DFT results

- Sr2MnWO6 (space group I4/m, tetragonal): r2SCAN+rVV10 (remark: not the ground state) net magnetic moment 0.5 μB per atom
- ilmenite NiTiO3, -1.5% strain applied along the [0001] axis: r²SCAN (remark: not the ground state) net magnetic moment 0.4 μB per atom [experiment: unstrained NiTiO3 (R-3): saturation moment per atom = 0.446 μB (in a saturating field, 1.5 K, pulsed-field magnetisation)]
- FeF4 (space group Cmmm, orthorhombic), +0.75% strain applied along the [100] axis: r²SCAN (remark: not the ground state) net magnetic moment 0.0 μB per atom
- CaEu3Sn8 (space group P-3m1): HISS (remark: doubtful: it relaxed to a cell whose proportions differ from the given one's by over 8%) net magnetic moment 1.8 μB per atom
- D019 Fe3Ga (space group P63/mmc, hexagonal), ε_biax = -0.8% in the (10-10) plane: HSE06 net magnetic moment 2.2 μB per atom
- Fe8Co2InSn (space group I4/mmm, tetragonal): r²SCAN net magnetic moment 2.1 μB per atom
- L10 MnPd, ε_biax = -0.5% in the (001) plane: PBEsol net magnetic moment 0.0 μB per atom
- Ba3IrO6 (space group C2/m): optPBE-vdW (remark: not the ground state) net magnetic moment 0.3 μB per atom